Computed values

| Formula | Space group | Case | Theory | Remark | Result | experiment |
|---|---|---|---|---|---|---|
| HfSn2S5Se | No. 156 | - | r²SCAN+D3(BJ) | - | ΔEf -0.97 eV atom⁻¹ | - |
| GaAlO3 | No. 161 | - | r2SCAN | - | C33 426.6 GPa; C44 118.7 GPa; Poisson's ratio νH in the Hill approximation 0.269; polycrystalline longitudinal sound velocity 8.947 km s⁻¹; aggregate shear-wave velocity VS 5.030 km s⁻¹; elastic Debye temperature θD 799.2 K | - |
| scheelite strontium tungsten oxide | No. 88 | +1.6% uniaxial deformation along [110] | PBEsol | - | lowest optical phonon frequency at Γ (imaginary shown as negative) 70.46 cm-1; average high-frequency dielectric constant 3.614; static refractive index n(0) averaged over directions 1.901 | unstrained SrWO4 (scheelite, I41/a): refractive index 1.8765 (single crystal, at 808 nm, in the basal plane, minimum deviation prism) |
| LuCoH6 | R-3m | - | PBEsol | - | cell volume per atom 6.7 Å^3/atom | - |
| SrCaTi2N4 | P4mm | - | r²SCAN0 | - | calculated bandgap 2.96 eV | - |
| Hf2ZrSnSe8 | No. 156 | - | vdW-DF2 | - | calculated bandgap 0.42 eV | - |
| Cu3SbS4 | P-43m | - | PET-OMAD-S (machine-learned potential) | - | polycrystalline longitudinal sound velocity 4.661 km s⁻¹; aggregate shear-wave velocity VS 2.095 km s⁻¹; elastic Debye temperature θD 263.8 K | - |
| CoSnCl5F | P1 | at 2 GPa | PBEsol+U | - | maximum atom-resolved spin moment 2.692 Bohr magnetons | - |
| Ti3Ru | No. 223 | - | LDA | - | cell volume per atom 14.7 Å^3/atom | - |
| Sc2HfTe4 | No. 65 | - | PBEsol | - | elastic Debye temperature θD 245.2 K | - |
| CaHfSb2 | No. 160 | using the CaTiSb2 cell parameters | r2SCAN | - | lowest optical phonon frequency at Γ (imaginary shown as negative) 115.9 cm-1 | - |
| Rb4Li2BiSb | No. 38 | -3% uniaxial deformation along [001] | PBEsol | - | lowest optical phonon frequency at Γ (imaginary shown as negative) 41.13 cm-1 | - |
| AlNb4 | No. 12 | - | PBEsol | - | cell volume per atom 17.2 Å^3/atom | - |
| LuTl2InCl6 | No. 146 | - | PBEsol | doubtful | c 19.07 angstrom | - |
| Re3MoSe2Te6 | No. 156 | - | HSE06 | - | electronic DOS in a window of about ±0.4 eV centered on the Fermi energy 0.286 states/eV per atom; electron spin polarization in an energy window around EF 65.54 %; maximum atom-resolved spin moment 0.995 Bohr magnetons | - |
| caesium peroxide | No. 64 | +0.75% uniaxial deformation along [010] | PBEsol | - | cell volume per atom 25.3 Å^3/atom | unstrained CsO (Immm): volume 26.11 Å³/atom (diffraction) |